## bixbyite Ga<sub>2</sub>O<sub>3</sub>, under 3 GPa
PET-OMat-S (machine-learned potential) results
V/N: 10.3 A^3/atom
expt.: Ga2O3 (C2/m) at ambient pressure: volume 10.44 Å³/atom (273 K, diffraction)

## Al<sub>3</sub>P<sub>2</sub>As (Imm2), +1.6% equibiaxial strain in (001)
DFT-HSE06 results
calculated band gap E<sub>g</sub>: 2.05 eV

## Cd<sub>2</sub>AlNO<sub>2</sub> (Cmc2<sub>1</sub>)
DFT-HSE06 results
calculated smallest valence-to-conduction band gap at the same k-point: 1.999 eV

## In2Sb2S3Te3 (R-3m)
HSE06+D3(BJ) results
calculated band gap E<sub>g</sub>: 0.00 eV

## ordered Mg<sub>0.75</sub>Zn<sub>0.25</sub>S<sub>0.75</sub>Te<sub>0.25</sub> (R3m)
DFT-r2SCAN results
formation enthalpy: -1.30 eV per atom

## TaCu3 (Fm-3m)
DFT-PBEsol results
V/N: 12.9 A^3/atom

## PtCd5 (P-6m2)
PET-OMat-S (machine-learned potential) results
formation enthalpy: -0.05 eV per atom

## Y<sub>2</sub>Pd<sub>2</sub>PBiO<sub>2</sub> (P4mm)
DFT-r2SCAN results
V/N: 18.6 A^3/atom

## ordered Ga<sub>0.25</sub>Al<sub>0.75</sub>As<sub>0.25</sub>Sb<sub>0.75</sub> (P3m1)
DFT (LDA) results
remark: without LO-TO splitting
highest-frequency Γ mode without LO–TO splitting: 358 cm⁻¹

## Cu2Au2Ag (C2/c)
DFT-r2SCAN results
calculated density: 13.77 g/cm3
average nearest-neighbor distance: 2.677 Å
unit-cell parameter a: 4.904 Å
unit cell dimension b: 13.69 Å
cell length c: 4.877 Å
β (conventional cell): 112.1 degrees

## Mn<sub>2</sub>P (P4/nmm)
PET-OMat-S (machine-learned potential) results
remark: not the ground state; without LO-TO splitting
highest-frequency Γ mode without LO–TO splitting: 416 cm⁻¹

## Be2F3I (Cm)
HSE06+D3 results
calculated density: 2.773 g/cm3
average nearest-neighbor distance: 1.700 Å
unit-cell parameter a: 11.65 Å
unit cell dimension b: 4.628 Å
cell length c: 4.770 Å
β (conventional cell): 109.9 degrees

## YZr<sub>2</sub>N<sub>3</sub> (P-3m1)
DFT-PBEsol results
formation enthalpy: -1.92 eV per atom

## BaAl<sub>3</sub>Si (I4mm)
DFT-HSE06 results
density of electronic states g(E) within roughly 0.4 eV on either side of the Fermi level: 0.309 states/eV per atom
maximum zone-centre vibrational frequency of the computational cell: 349.8 cm⁻¹

## ScTiW (Imma)
vdW-DF3-opt2 results
remark: doubtful: it includes the strain energy of another functional's geometry
formation enthalpy: 0.13 eV per atom

## Cd4SnSiO8 (I-4)
TASK results
hole eff. mass (directional harmonic avg.): 2.059 m₀

## Mg2Ge2AsP3 (C2)
DFT-PBEsol results
V/N: 22.6 A^3/atom

## BaCdPt2O6 (Amm2)
DFT-PBEsol results
remark: without LO-TO splitting
highest-frequency Γ mode without LO–TO splitting: 683 cm⁻¹

## Mo3GeSi2 (P4/mmm)
DFT-r2SCAN results
V/N: 14.3 A^3/atom

## Ca2PtIn (P4/mmm)
DFT-r2SCAN results
remark: without LO-TO splitting
highest-frequency Γ mode without LO–TO splitting: 228 cm⁻¹

## Si<sub>4</sub>C<sub>3</sub>Ge (Pmm2), -1% equibiaxial strain in (001)
r2SCAN+SOC results
density of electronic states g(E) within roughly 0.2 eV on either side of the Fermi level: 0.100 states/eV per atom
mean in-plane stress (negative in compression): -3.283 GPa

## MoRuAu (I4mm)
HSE12s results
lowest zone-center optical phonon frequency (negative if imaginary): 127.2 cm⁻¹

## MgInAlO<sub>4</sub> (R3m), uniaxial strain ε = -1% along [0001]
r2SCAN50 results
calculated smallest valence-to-conduction band gap at the same k-point: 7.948 eV

## Ti3Pd5 (P4/mmm), -0.8% biaxial strain in the (110) plane
r2SCAN+D3(BJ)-ATM results
density of electronic states g(E) within roughly 0.2 eV on either side of the Fermi level: 0.601 states/eV per atom

## CdZn<sub>5</sub>S<sub>4</sub>Se<sub>2</sub> (P3m1)
DFT-r2SCAN results
calculated band gap E<sub>g</sub>: 1.92 eV

## VMo2AlC2 (P63/mmc)
DFT (LDA) results
remark: doubtful: it includes the strain energy of another functional's geometry
formation enthalpy: -0.34 eV per atom

## Ag2Fe2SeTe3 (C2)
mBEEF results
remark: not the ground state
density of electronic states g(E) within roughly 0.2 eV on either side of the Fermi level: 0.714 states/eV per atom
spin polarization around the Fermi energy: -8.42 %
max. atomic spin moment m<sub>s</sub>: 3.461 μB

## D019 Ni<sub>3</sub>Sn, uniaxial strain ε = -2.4% along [1-100]
DFT-r2SCAN results
lowest zone-center optical phonon frequency (negative if imaginary): 103.0 cm⁻¹

## ordered CuIn<sub>0.5</sub>Ga<sub>0.5</sub>O<sub>2</sub> (P2/m)
DFT-r2SCAN results
electron effective mass m*: 0.48 m₀

## TaW<sub>2</sub>Cr (Imm2)
PBEsol+DMFT results
max. long-lived d moment (PM state): 0.147 μB
highest instantaneous on-site magnetic moment of the d electrons: 1.892 μB
ratio of the quasiparticle effective mass to the band mass: 1.090

## HfZrTiTeS<sub>5</sub> (P1)
r2SCAN+D3(BJ) results
mean Te–neighbor distance (3 nearest neighbors): 2.851 Å

## FrPdSe<sub>2</sub> (Cmcm)
DFT-HSE06 results
calculated band gap E<sub>g</sub>: 0.00 eV